First-principles data

## HfZrCN [P3m1, #156], point defect W_Zr, 25% W-doped
PBE results
lattice parameter a: 3.182 Å
c-axis lattice parameter: 5.496 Å
⟨dNN⟩ (dopant site, 6-fold coordination): 2.234 Å
ΔV_atom/V_atom: -2.840 %

## TaWS3Se [P3m1, #156]
r2SCAN+D3(BJ) results
lattice parameter a: 3.277 Å
c-axis lattice parameter: 24.87 Å

## galena (lead sulphide)
PBEsol results
lattice parameter a: 5.908 Å
crystallographic density Dx: 7.707 g/cm3
average nearest-neighbor distance: 2.954 Å
mean interatomic distance between lead and its 6 nearest neighbouring atoms: 2.954 Å
experiment: a = 5.936 Å (galena), density = 7.5 g/cm³ (300 K)

## Au3In [Pmmn]
PBEsol results
lattice parameter a: 4.703 Å
lattice parameter b: 5.903 Å
c-axis lattice parameter: 5.138 Å
crystallographic density Dx: 16.43 g/cm3
average nearest-neighbor distance: 2.902 Å
shortest nearest-neighbor distance: 2.898 Å
experiment: a = 4.746, b = 5.864, c = 5.168 Å (X-ray diffraction, on the paper's own axes)

## In2AlN3 [P3m1, #156], point defect Sn_Al (site 2 of 2), 1/6 substitution
PBEsol results
lattice parameter a: 3.420 Å
c-axis lattice parameter: 16.70 Å
⟨dNN⟩ (dopant site, 4-fold coordination): 2.183 Å
ΔV_atom/V_atom: 2.361 %

## ScNbAl2Sb2 [F222]
PBEsol results
lattice parameter a: 5.331 Å
lattice parameter b: 9.167 Å
c-axis lattice parameter: 9.477 Å
crystallographic density Dx: 6.244 g/cm3
average nearest-neighbor distance: 2.818 Å
mean interatomic distance between niobium and its 14 nearest neighbouring atoms: 3.140 Å

## ordered ZrAs1.5P0.5 [Pm, #6], point defect Hf_Zr (site 4 of 4), 6.25% Hf-doped
PBE results
lattice parameter a: 6.769 Å
lattice parameter b: 3.669 Å
c-axis lattice parameter: 9.038 Å
⟨dNN⟩ (dopant site, 9-fold coordination): 2.829 Å
ΔV_atom/V_atom: -0.088 %

## ordered Sn0.125Ge0.875 [Amm2, #38]
PBEsol results
lattice parameter a: 4.099 Å
lattice parameter b: 8.195 Å
c-axis lattice parameter: 11.61 Å

## Au4NI [I-4m2, #119]
r2SCAN results
lattice parameter a: 7.307 Å
c-axis lattice parameter: 4.486 Å
crystallographic density Dx: 12.88 g/cm3
average nearest-neighbor distance: 2.239 Å
shortest nearest-neighbor distance: 2.116 Å

## scandium tantalate (ScTaO4) [Cmmm, #65], subjected to -1.6% equibiaxial strain parallel to (001), a {001} plane of the underlying tetragonal lattice
PBEsol results
lattice parameter a: 6.553 Å
lattice parameter b: 6.742 Å
c-axis lattice parameter: 3.143 Å

## LaCrO3 [Pnma], N substituting for O (site 2 of 2), 8.33% N
LDA results
remark: not the ground state
lattice parameter a: 5.395 Å
c-axis lattice parameter: 5.411 Å

## Be3ZnO3Se [Pm, #6]
PBEsol results
lattice parameter a: 5.156 Å
lattice parameter b: 3.132 Å
c-axis lattice parameter: 5.395 Å

## V [Im-3m]
PBE results
lattice parameter a: 2.998 Å
crystallographic density Dx: 6.277 g/cm3
average nearest-neighbor distance: 2.597 Å
shortest nearest-neighbor distance: 2.597 Å
experiment: a = 3.028 Å (cI2), density = 6110 kg/m³ (cubic, 298 K)

## MoVS3Te [P3m1, #156]
PBE+D3(BJ) results
lattice parameter a: 3.239 Å
c-axis lattice parameter: 12.07 Å

## ScTi3N4 [Pm-3m, #221], point defect Al_Ti, 1/12 substitution
PBE results
lattice parameter a: 4.304 Å
⟨dNN⟩ (dopant site, 6-fold coordination): 2.093 Å
ΔV_atom/V_atom: -0.481 %

## HfWN2 [P-6m2, #187], point defect C_N, 1/18 substitution
PBE results
lattice parameter a: 2.969 Å
c-axis lattice parameter: 5.744 Å
⟨dNN⟩ (dopant site, 7-fold coordination): 2.282 Å
ΔV_atom/V_atom: 0.112 %

## ordered Cd0.5Hg0.5S0.5Se0.5 [R3m, #160]
r2SCAN results
lattice parameter a: 4.274 Å
c-axis lattice parameter: 20.89 Å

## aluminum nitride (AlN), thin film exposing the (110) face, thickness ≈ 11 Å
PBEsol results
lattice parameter a: 3.095 Å
lattice parameter b: 4.378 Å
average nearest-neighbor distance: 1.856 Å
separation of the outermost nuclei along the surface normal: 9.277 Å

## Cd2ZnSTe2 [P3m1, #156], point defect Ga_Zn, 1/4 substitution
PBEsol results
lattice parameter a: 4.347 Å
c-axis lattice parameter: 10.66 Å
⟨dNN⟩ (dopant site, 4-fold coordination): 2.703 Å
ΔV_atom/V_atom: 1.613 %

## La2Sn [P63/mmc, #194]
PBE results
lattice parameter a: 5.674 Å
c-axis lattice parameter: 6.941 Å
crystallographic density Dx: 6.804 g/cm3
average nearest-neighbor distance: 3.341 Å
shortest nearest-neighbor distance: 3.276 Å

## TiCoSi [P-62m, #189], point defect Ge_Si (next to 6 Co and 3 Ti), 16.7% Ge-doped
PBE results
lattice parameter a: 6.030 Å
c-axis lattice parameter: 3.746 Å
⟨dNN⟩ (dopant site, 9-fold coordination): 2.495 Å
ΔV_atom/V_atom: 1.150 %

## ordered Hf0.25Zr0.25Ti0.5N [P2/m, #10]
PBE results
lattice parameter a: 5.383 Å
lattice parameter b: 3.136 Å
c-axis lattice parameter: 5.431 Å

## Ge2BiSbTe5 [Cm, #8]
r2SCAN results
remark: doubtful: the k-mesh, or the interpolation on it, may be too coarse
lattice parameter a: 13.73 Å
lattice parameter b: 6.022 Å
c-axis lattice parameter: 9.748 Å
crystallographic density Dx: 6.256 g/cm3
average nearest-neighbor distance: 2.842 Å
mean interatomic distance between antimony and its 6 nearest neighbouring atoms: 3.093 Å

## B2 W0.5Mo0.5
PBE results
lattice parameter a: 3.172 Å
crystallographic density Dx: 14.56 g/cm3
average nearest-neighbor distance: 2.747 Å
shortest nearest-neighbor distance: 2.747 Å